DFT results

With HSE06, we obtain for Pd12MnHf3 (P4/mmm) (+4.5% shear, axes [001] and [110]) a calculated band gap of 0.00 eV.
With PBEsol, we obtain for InMnAsSe (R3m) (remark: not the ground state) an elastic constant C44 of 14.79 GPa, a largest spin moment on one atom of 4.281 μB, a Poisson's ratio (Hill average) of 0.345, a longitudinal speed of sound in a polycrystal of 3.917 km/s, a transverse speed of sound in a polycrystal of 1.907 km/s and an elastic Debye temperature of 214.4 K.
When unstrained CdCu2SiS4 (Pmn21) is measured, the volume is 19.24 Å³/atom (diffraction). Calculations on CdCu2SiS4 (Pmn2_1) ((010) plane strained biaxially by +1.5%) with PBEsol yield a volume of 19.1 Å³ per atom.
With LDA, we obtain for HfW2S2Se2Te2 (P3m1) (remark: doubtful: it includes the strain energy of another functional's geometry) an energy of formation of -0.66 eV per atom.
Calculations on TiBaAs2O8 (P-3) with r2SCAN+rVV10 (remark: doubtful) yield a mean electron mass of 2.38 electron masses.
Calculations on Au8Ag (I4/mmm) (-0.5% uniaxial strain along [110]) with r²SCAN yield a density of 17.61 g/cm³.
With r²SCAN, we obtain for InAl2Co4Mn (Pmmm) (remark: doubtful) a lattice constant a of 2.999 Å, a lattice constant b of 4.081 Å, a lattice constant c of 8.166 Å, a density of 7.634 g/cm³ and a mean distance to the nearest neighbour of 2.474 Å.
With PBEsol, we obtain for La2Rh4CoBi3 (P-4m2) an elastic constant C33 of 166.7 GPa, an elastic constant C44 of 30.27 GPa, a largest spin moment on one atom of 1.846 μB, a Poisson's ratio (Hill average) of 0.391, a longitudinal speed of sound in a polycrystal of 3.827 km/s and a transverse speed of sound in a polycrystal of 1.619 km/s.
Calculations on K2CaSe2 (P-3m1) ((10-10) plane strained biaxially by +0.8%) with HSE06 yield a mean electron mass of 0.27 electron masses.
With PBEsol, we obtain for ZrCaLi2As4 (P4mm) (+1.5% biaxial strain parallel to (110), zero out-of-plane strain) a density of states within about 0.2 eV of the Fermi level of 0.337 states/eV per atom, an energy relative to the unstrained cell of 3.697 meV/atom and a mean in-plane stress, positive in tension of 2.141 GPa.
Calculations on Al3PtY4 (Pmm2) ((010) plane strained biaxially by -4.5%) with WC yield a calculated band gap of 0.00 eV.
Calculations on NbMnSr2O6 (Fm-3m) with LAK (remark: doubtful: it includes the strain energy of another functional's geometry) yield an energy of formation of -3.04 eV per atom.
Calculations on K3SeO4F (I4/mcm) (+0.75% shear, axes [100] and [001]) with PET-OMat-S (machine-learned potential) yield an energy relative to the unstrained cell of 0.061 meV/atom and a shear stress of 0.143 GPa.
With optB88-vdW, we obtain for C7H7ClO4 (P-1) a calculated smallest direct gap of 2.844 eV.
With MACE-MPA-0 (machine-learned potential), we obtain for Pb5Sn2Te7 (Immm) (Immm order with 43% unlike pairs) a volume of 34.7 Å³ per atom.
Calculations on Ca2SOCl2 (C2) with LDA yield an energy of formation of -2.39 eV per atom.